HfTi3O8 (C222), +4.5% biaxial strain in the (010) plane | MACE-MPA-0+D3(BJ) (machine-learned potential) | volume 12.6 Å³/atom
Mg2SiO4 (Fd-3m) | rigid-ion Morse (force field) | volume 9.7 Å³/atom; vs experimental value: volume 9.36 Å³/atom (diffraction)